MgNOY in P4/mmm | r²SCAN | calculated smallest valence-to-conduction band gap at the same k-point 1.551 eV
Cl₂ILi in R3̄m | HSE03 | calculated smallest valence-to-conduction band gap at the same k-point 3.260 eV
Al₂MgS₄ in R3̄m | DD-RSH-CAM | calculated smallest valence-to-conduction band gap at the same k-point 3.817 eV [expt.: Al2MgS4 (Pnma): band gap = 4.33 eV (single crystal, 13 K, optical absorption)]
As₄Ga₇PSb₂ in R3m | HSE | calculated smallest valence-to-conduction band gap at the same k-point 0.437 eV
O₄SnZn₂ in Cmmm | CAM-B3LYP | calculated smallest valence-to-conduction band gap at the same k-point 5.692 eV
Li2PbGeS3Se in Cm, -2% biaxial strain in the (010) plane | HSE | calculated smallest valence-to-conduction band gap at the same k-point 2.894 eV
Hg₂Mg₃Te₅ in R3m | SCAN0 | calculated smallest valence-to-conduction band gap at the same k-point 1.810 eV
In3AlP4 in R3m, +1.5% shear strain between [11-20] and [0001] | GGA-PBEsol | calculated smallest valence-to-conduction band gap at the same k-point 0.980 eV [expt.: In3AlP4 (alloy, P63mc): band gap = 2.05 eV (nanostructure, 300 K, cathodoluminescence)]
Zn2Cd3SSe4 in Imm2 | DSH | calculated smallest valence-to-conduction band gap at the same k-point 2.385 eV
AlAs₄GaIn₂ in Pmm2 | GW (G0W0 from HSE06) | calculated smallest valence-to-conduction band gap at the same k-point 1.214 eV
cubic perovskite CdCl₃Cs | GGA-PBEsol | calculated smallest valence-to-conduction band gap at the same k-point 2.287 eV [expt.: CdCl3Cs (P63/mmc): optical gap = 4.75 eV (optical absorption)]
alpha-Si3N4 in P31c, +1.5% biaxial strain in the (11-20) plane | DFT-LDA | calculated smallest valence-to-conduction band gap at the same k-point 4.655 eV [expt.: unstrained Si3N4 (P31c): optical gap = 5.6 eV (powder, diffuse reflectance edge)]